When CdMgO$_{2}$ (P4/mmm, tetragonal) is calculated with DFT-PBE, the lattice constant a is 3.231 Å, the lattice constant c is 4.569 Å, the density is 5.873 g/cm³, the mean distance to the nearest neighbour is 2.285 Å and the shortest distance between two atoms is 2.285 Å.
When a substitutional Sb impurity at the S site (SbS) in PtSTe (P3m1, trigonal) (25% Sb doping) is calculated with PBE+D3(BJ), the density of states within about 0.4 eV of the Fermi level is 0.298 states/eV per atom.
When neutral Hf on the Os site (HfOs) in HfOs (R$\bar{3}$m, rhombohedral) (32-atom supercell at +2% equibiaxial strain parallel to (111), Hf-rich growth conditions) is calculated with DFT-PBE, the formation energy is 1.0 eV.
We ran DFT-r2SCAN on a substitutional Al impurity at the Zn site (AlZn) (next to 1 Se and 3 Te) in SeTeZn$_{2}$ (P3m1, trigonal) (12.5% Al doping) and found that its calculated widest gap near the Fermi level is 1.194 eV and its calculated gap between filled and empty levels is 0.000 eV. In the lab, undoped ZnSe0.5Te0.5 (alloy, F-43m) shows a band gap of 2.12 eV.
We ran DFT-PBEsol on Pb substituting for Al in In2GaAlO6 (P-6m2) (1 in 4) and found that its lattice constant a is 3.341 Å, its lattice constant c is 12.13 Å, its mean distance from the doped site to its 5 nearest neighbours is 2.173 Å and its change in volume per atom is 4.205 %.
We ran SevenNet-0 (machine-learned potential) on LaInO3 (R-3c) and found that its volume is 14 Å³ per atom. As measured, LaInO3 (Pnma) has a volume of 13.97 Å³/atom (295 K, diffraction).
When C$_{2}$SiW (Pmn2$_{1}$, orthorhombic) is calculated with DFT-PBEsol, the density of states within about 0.2 eV of the Fermi level is 0.469 states/eV per atom.
When the (100) surface of orthorhombic MgSiN2 (Pna21) (13.3 Å film) is calculated with DFT-PBE, the mean distance to the nearest neighbour is 1.799 Å, the distance between the film's outermost nuclei is 11.70 Å and the shortest distance between two atoms is 1.650 Å.
When a substitutional Cd impurity at the Zn site (CdZn) in chalcopyrite As$_{2}$GeZn (I$\bar{4}$2d, tetragonal) (1-in-8 replacement) is calculated with PBE+D3 (remark: doubtful: it includes the strain energy of another functional's geometry), the substitution energy is 0.4 eV.
We ran vdW-DF2 on the CdSe$_{2}$Zn (11$\bar{2}$0) surface (P3m1, trigonal) (4.1 Å thick) and found that its ionization energy is 6.3 eV.
When C$_{2}$Mo$_{3}$P$_{4}$Ti$_{3}$ (P$\bar{3}$m1, trigonal) is calculated with DFT-r2SCAN, the lattice constant a is 3.168 Å and the lattice constant c is 18.41 Å.
When the GaTi$_{2}$ (10$\bar{1}$0) surface (P6$_{3}$/mmc, hexagonal) (15.5 Å thick) is calculated with DFT-PBEsol, the density of states within about 0.2 eV of the Fermi level is 1.412 states/eV per atom.
We ran PET-OMat-S (machine-learned potential) on Sn substituting for Sb in Al3As2Sb (Imm2) (1 in 5) and found that its substitution energy is 1.1 eV.
We ran DFT (LDA) on the GeMg$_{4}$Si (101) surface (P4/mmm, tetragonal) (7.2 Å thick) and found that its ionization energy is 3.5 eV.
We ran DFT-HSE06 on cubic perovskite F$_{3}$KMn and found that its largest spin moment on one atom is 4.647 μB. When it is measured, the ordered moment is 5 μB (perovskite, for Mn).
We ran DFT-PBE on the (001) surface plane of carobbiite (FK) (16.0 Å thick) (remark: doubtful: it includes the strain energy of another functional's geometry) and found that its surface energy is 0.1 J/m².
When the InNaO$_{2}$ (10$\bar{1}$0) surface (R$\bar{3}$m, rhombohedral) (5.7 Å thick) is calculated with WC, the calculated band gap is 0.7 eV. Experimentally, bulk InNaO2 (R-3m) has a band gap of 3.9 eV (powder).
When the (111) surface of NiCu2 (Fm-3m) (15.9 Å film) is calculated with DFT-r2SCAN (remark: doubtful: it includes the strain energy of another functional's geometry), the surface energy is 1.2 J/m².
When Cl substituting for Se in NbSSe (P-3m1) (1 in 8) is calculated with PBE+D3(BJ), the density of states within about 0.4 eV of the Fermi level is 0.617 states/eV per atom.
When a nanosheet of MoTe$_{8}$W$_{3}$ is calculated with DFT-HSE06 (remark: doubtful: the step to a band edge, which was taken from another method's bands, may not hold here), the calculated band gap is 1.7 eV.
We ran WC on the (11-20) surface of CdInAlO4 (R3m) (8.4 Å film) and found that its electron affinity is 4.8 eV.
When neutral Sb on the P site (SbP) in Al$_{6}$As$_{3}$P$_{2}$Sb (Cm, monoclinic) (36 atoms/cell) is calculated with DFT-PBE, the calculated widest gap near the Fermi level is 1.194 eV and the calculated gap between filled and empty levels is 1.194 eV.
When GaAsP2Se6 (R3) is calculated with rVV10, the lattice constant a is 6.741 Å, the lattice constant c is 19.94 Å, the density is 4.318 g/cm³, the mean distance to the nearest neighbour is 2.389 Å and the mean spacing of the layers is 6.648 Å.
When the WC-type MoP (11$\bar{2}$0) surface (9.6 Å thick) is calculated with r2SCAN+rVV10, the work function is 4.7 eV.
When the (001) surface of Ti2GeSi3 (P2/c) (6.4 Å film) is calculated with DFT-PBE, the work function is 3.9 eV.
When the (010) surface of TcO2 (P21/c) (4.8 Å film) is calculated with DFT-r2SCAN, the density of states within about 0.2 eV of the Fermi level is 0.462 states/eV per atom.
When the CsCl-type CsI (110) surface (Pm$\bar{3}$m, cubic) (16.5 Å thick) is calculated with HSE06@PBE, the electron affinity is 1.4 eV. Experiment gives CsI (Pm-3m) an electron affinity of 0.1 eV.
When the ClHg$_{2}$P$_{3}$ (001) surface (C2/c, monoclinic) (11.2 Å thick) is calculated with PBE+D3, the calculated band gap is 0.4 eV.
When CoMoS$_{2}$Se$_{2}$ (Cm, monoclinic) is calculated with rev-vdW-DF2, the formation energy is -0.5 eV per atom.
We ran DFT-PBE on Ba substituting for La (next to 2 C) in La6In2CO (P4/mmm) (3.33% Ba) and found that its lattice constant a is 5.191 Å, its lattice constant c is 10.35 Å, its mean distance from the doped site to its 2 nearest neighbours is 2.826 Å and its change in volume per atom is 0.735 %.
When the GeNiPdSi (001) surface (P2$_{1}$, monoclinic) (5.6 Å thick) is calculated with DFT-r2SCAN, the surface energy is 0.9 J/m².
We ran DFT (LDA) on a nanosheet of Bi$_{2}$GaSbTe$_{6}$ (Cm, monoclinic) (1L) (remark: doubtful) and found that its ionization energy is 5.3 eV.